Calculated properties

tetragonal SnGeO4 [#119]
functional: PET-OMAD-S (machine-learned potential)
volume per atom: 12 Å3/atom

tetragonal Er2Mn6As5 [#139]
functional: GGA-PBE
volume per atom: 16 Å3/atom

orthorhombic Nb2WCrN4 [#38], biaxial ε∥ = +2%, (001) plane
functional: PET-OMat-S (machine-learned potential)
volume per atom: 11 Å3/atom

tetragonal LaBiSc2O6 [#121]
functional: MACE-MPA-0 (machine-learned potential)
volume per atom: 13 Å3/atom

Pd2Si [P-62m]
functional: WC
volume per atom: 14 Å3/atom
observed: volume = 13.94 Å³/atom (diffraction)

cubic SrMgGe [#216]
functional: DFT-LDA
volume per atom: 27 Å3/atom

orthorhombic Ti3W4 [#69], uniaxially strained by -0.8% along [001]
functional: PET-MAD-S 1.6 (machine-learned potential)
volume per atom: 16 Å3/atom

tetragonal InBiO2 [#99]
functional: PBE+D4+U
volume per atom: 18 Å3/atom

beta-tin(IV) nitride
functional: MACE-MPA-0 (machine-learned potential)
volume per atom: 17 Å3/atom

tetragonal IrNi2AgAl4 [#123]
functional: DFT-LDA
volume per atom: 13 Å3/atom

Nb2C [P-3m1]
functional: MACE-MPA-0 (machine-learned potential)
volume per atom: 14 Å3/atom

cubic SrZrO3 [Pm-3m], at 7.5 GPa
functional: PET-OMat-S+D3(BJ) (machine-learned potential)
volume per atom: 14 Å3/atom
observed: SrZrO3 (Pnma) at ambient pressure: volume = 13.79 Å³/atom (diffraction)

rock-salt hafnium mononitride [#225]
functional: MACE-MPA-0 (machine-learned potential)
volume per atom: 12 Å3/atom
observed: volume = 11.53 Å³/atom (diffraction)

trigonal sodium aluminum molybdate [#164], external pressure of 1.5 GPa
functional: GGA-PBEsol
volume per atom: 14 Å3/atom
observed: NaAlMo2O8 (C2/c) at ambient pressure: volume = 14.07 Å³/atom (diffraction)

TlI-type silver(I) chloride
functional: GGA-PBE
volume per atom: 21 Å3/atom
observed: AgCl (Fm-3m): volume = 21.33 Å³/atom (diffraction)

β-titanium
functional: optB86b-vdW
volume per atom: 17 Å3/atom
observed: volume = 17.68 Å³/atom (298 K, diffraction)

rhombohedral Li2IrFeO4 [#166], external pressure of 3 GPa
functional: GGA-PBE
remark: doubtful: the run may have ended in a false, metastable or unconverged electronic or spin state
volume per atom: 9 Å3/atom

Heusler Ni2MnSn, biaxial ε∥ = -1.5%, (111) plane
functional: MACE-MPA-0 (machine-learned potential)
volume per atom: 14 Å3/atom
observed: unstrained Ni2MnSn (Fm-3m): volume = 13.91 Å³/atom (diffraction)

rock-salt SnAs [Fm-3m]
functional: GGA-PBEsol
volume per atom: 23 Å3/atom

monoclinic Nb2TiMoS8 [#8]
functional: GGA-PBEsol
volume per atom: 21 Å3/atom

monoclinic strontium zinc tungstate [#14], biaxial ε∥ = +0.75%, (001) plane
functional: WC
volume per atom: 13 Å3/atom
observed: unstrained Sr2ZnWO6 (P21/c): volume = 12.52 Å³/atom (diffraction)

trigonal W4S5Te3 [#156], uniaxially strained by -1% along [1-100]
functional: vdW-DF-cx
volume per atom: 20 Å3/atom

monoclinic Sb4Se2STe3 [#8], biaxial ε∥ = +3%, (010) plane
functional: PET-MAD-S 1.6 (machine-learned potential)
remark: doubtful: it relaxed to a cell whose proportions differ from the given one's by over 8%
volume per atom: 33 Å3/atom

trigonal Cd3Hg3S5Se [#156]
functional: GGA-PBEsol
volume per atom: 26 Å3/atom